First-principles data

## 4H-SiC in P63mc
EDIP (force field) results
isotropic aggregate VS: 6.888 km/s
θD from the mean sound velocity: 1041 K
expt.: Debye temperature 1300 K (4H, 300 K); SiC (phase not stated): transverse speed of sound 7.2 km/s (ceramic, armour-grade tile, density 3.155 g/cm3, ultrasonic)

## SnS in Pnma, -0.8% biaxial strain in the (010) plane
PBEsol results
remark: without LO-TO splitting
ω_max(Γ): 278 cm⁻¹

## CoNi3GeSi3 in Pm, +3% biaxial strain in the (010) plane
r²SCAN results
average volume per atom: 12.3 A^3/atom

## GeNb3C3Sn in Pm
PBE results
theoretical band gap: 0.00 eV

## Ag2Cu3InSn2 in Pm
PBEsol results
remark: doubtful: it includes the strain energy of another functional's geometry
ΔHf: 0.10 eV/atom

## TiCo2Ta in P4/mmm, +3.6% shear strain between [001] and [110]
PBE results
net magnetization: 0.00 μ_B/atom

## SnCSi6 in R3m
LDA results
ΔHf: 0.27 eV/atom

## WSSe, free-standing 2D crystal
HSE06 results
remark: doubtful
E_vac − E_CBM: 3.81 eV

## CrW3C2N2 in Fmm2, -2.4% biaxial strain in the (001) plane
PBEsol results
density of states N(E) averaged over approximately EF ± 0.2 eV: 0.361 states/eV per atom
half-trace of the in-plane stress tensor (compression negative): -24.14 GPa

## KZrPBr2 in P-6m2
PET-MAD-S 1.6 (machine-learned potential) results
Hill-averaged shear modulus GH: 11.64 GPa
polycrystalline Young's modulus (Hill): 31.80 GPa
C11: 62.32 GPa
C12: 54.55 GPa
C13: 15.64 GPa
C33: 66.30 GPa

## Fe2SeS in Pmc21
LDA results
average volume per atom: 12.5 A^3/atom

## Mn4H5 in P-42m
PBE results
density of states N(E) averaged over approximately EF ± 0.2 eV: 0.467 states/eV per atom
degree of spin polarisation around EF: -39.27 %
largest on-site spin moment: 2.913 μ_B

## B2 IrAl in Pm-3m
PBE results
remark: without LO-TO splitting
ω_max(Γ): 278 cm⁻¹

## Ge3Si3P4As2, free-standing 2D crystal, +1% biaxial strain in its plane
r2SCAN+D3(BJ) results
remark: doubtful
valence band maximum below the vacuum level: 5.81 eV

## La2CoO4 in I4/mmm, -2.4% biaxial strain in the (001) plane
PBEsol results
average volume per atom: 12.5 A^3/atom
expt.: unstrained La2CoO4 (Cmce): volume 13.50 Å³/atom (diffraction)

## CdZnSe2 in P3m1
PBEsol results
ρ: 5.511 g/cc
mean nearest-neighbour distance: 2.495 angstrom
cell length a: 4.132 angstrom
cell parameter along the c axis: 6.842 angstrom
Se-site bond length averaged over the 4 nearest neighbours: 2.545 angstrom